With rVV10, we obtain for Ti3S2Se4 (P3m1) (remark: without LO-TO splitting) a highest zone-center phonon of 339 cm⁻¹.
With PBEsol, we obtain for Sn2CGe (P3m1) (remark: without LO-TO splitting) a highest zone-center phonon of 551 cm⁻¹.
With MACE-MPA-0+D3(BJ) (machine-learned potential), we obtain for MgCd3O4 (P-43m) (+1.5% uniaxial strain along [110]) (remark: without LO-TO splitting) a highest zone-center phonon of 494 cm⁻¹.
Calculations on silicon phosphide (SiP) (I4mm) with optB88-vdW yield a volume of 16.8 Å³ per atom. Experimentally, SiP (Cmc21) has a volume of 20.64 Å³/atom (293 K, diffraction).
With PBEsol, we obtain for Pt3CdO6 (Cmmm) a lowest optical phonon at the zone centre (negative if imaginary) of 103.6 cm⁻¹, a mean lattice thermal conductivity at 300 K of 41.78 W/(m K) and a mean lattice thermal conductivity at 300 K with a single isotope of each element of 42.94 W/(m K).
Calculations on Cu2Sb-type manganese aluminum germanide (P4/nmm) (+2% biaxial strain in the (110) plane, other dimensions held) with MACE-MPA-0 (machine-learned potential) (remark: without LO-TO splitting) yield a highest zone-center phonon of 267 cm⁻¹.
With PBEsol, we obtain for CaZn2GaAl (C2) a density of states within about 0.4 eV of the Fermi level of 0.343 states/eV per atom.
Calculations on BaPtWO6 (P312) with PBEsol yield a calculated smallest direct gap of 1.778 eV.
With r2SCAN, we obtain for Sr2ScNbO6 (C2/m) (remark: doubtful) an electron effective mass of 0.75 electron masses.
Calculations on L10 VIr (P4/mmm) (+5.4% shear strain between [110] and [001]) with PBEsol+D3(BJ)-ATM yield a density of states within about 0.2 eV of the Fermi level of 1.055 states/eV per atom, a mean Fermi velocity of 4.565 10⁵ m/s, an energy relative to the unstrained cell of 21.50 meV/atom and a shear stress of 9.631 GPa.
With PET-OMat-S (machine-learned potential), we obtain for HfAl5 (Cmmm) (-1% uniaxial strain along [001]) a volume of 16.9 Å³ per atom.
Calculations on CaH4O2BrCl (Imm2) with PBEsol yield a lowest optical phonon at the zone centre (negative if imaginary) of 37.71 cm⁻¹, a mean electronic relative permittivity of 2.440 and a long-wavelength refractive index (mean over directions) of 1.562.
Calculations on Hg3Zn2Te5 (I-4m2) (+1.2% uniaxial strain along [001]) with PBEsol yield a volume of 31.8 Å³ per atom.
Calculations on Mg6Zn2N (P4/mmm) with SevenNet-0 (machine-learned potential) yield a volume of 18.0 Å³ per atom.
Calculations on CsAgO2 (C2/c) with HSE06 yield a formation energy of -0.53 eV per atom.
Calculations on CuSiSO2 (Pmc21) (at 1 GPa) with HSE06+D3(BJ) (remark: doubtful) yield a magnetic moment of 0.20 μB per atom.
Calculations on Li5InO4 (C2/m) with AFQMC yield a cohesive energy of 4.086 eV/atom.
Calculations on Ba2P (Pnnm) with GAM yield a formation energy of -0.46 eV per atom.
With HSEsol, we obtain for rutile-type zirconia (P42/mnm) (at 8 GPa) a calculated band gap of 5.34 eV. Measurements on ZrO2 (P21/c) at ambient pressure find a band gap of 5.5 eV.
Calculations on SnSTe (C2/m) with LDA yield a volume of 26.9 Å³ per atom.
Calculations on Ag4Al (Cmmm) with HSE06 yield a lowest optical phonon at the zone centre (negative if imaginary) of 55.62 cm⁻¹.
With AM05, we obtain for NiAg2 (I4/mmm) (remark: doubtful: the average over energy may be far from the value at the Fermi level itself, and can even change the other way) a density of states within about 0.2 eV of the Fermi level of 0.730 states/eV per atom and a mean Fermi velocity of 4.183 10⁵ m/s.
Calculations on Sn2ClF5 (I4mm) with GW (G0W0 from r2SCAN) yield a calculated band gap of 5.03 eV.
Calculations on Hg3Zn2Se5 (Imm2) with r2SCAN yield a density of 7.045 g/cm³, a mean distance to the nearest neighbour of 2.522 Å, a lattice constant a of 4.195 Å, a lattice constant b of 21.05 Å, a lattice constant c of 6.020 Å and a mean distance from the Se site to its 4 nearest neighbours of 2.588 Å.
Calculations on SrCaO2 (P4/mmm) with G0W0+BSE yield a refractive index at 589 nm with excitons of 2.012.
With r2SCAN, we obtain for Sn5Ge4Pb3 (P3m1) (remark: without LO-TO splitting) a highest zone-center phonon of 233 cm⁻¹.
Calculations on Ag2Zn2AlGaSe6 (P1) with r2SCAN+D4 yield a hole mass (harmonic mean over directions) of 0.886 m_e.
Calculations on Na2MgHgF6 (R3) (-1% uniaxial strain along [1-100]) with HSE06 yield a calculated smallest direct gap of 5.087 eV.
Calculations on MgCdZn2Se2S2 (C2) with PBEsol yield a lowest optical phonon at the zone centre (negative if imaginary) of 63.31 cm⁻¹.
Calculations on Rb2NbF4 (I4/mmm) with PBEsol (remark: doubtful: the cell is unstable against strain in DFT) yield an elastic constant C11 of 107.8 GPa, an elastic constant C12 of 30.49 GPa, an elastic constant C13 of 22.89 GPa, an elastic constant C33 of 64.70 GPa and an elastic constant C44 of -59.61 GPa.
With mBEEF, we obtain for Ti3Pt2PdGa2Al (Amm2) (remark: doubtful: the average over energy may be far from the value at the Fermi level itself, and can even change the other way) a density of states within about 0.2 eV of the Fermi level of 0.557 states/eV per atom.
Calculations on YAgSe2 (C2/m) (+1% biaxial strain in the (010) plane) with r2SCAN (remark: without LO-TO splitting) yield a highest zone-center phonon of 201 cm⁻¹.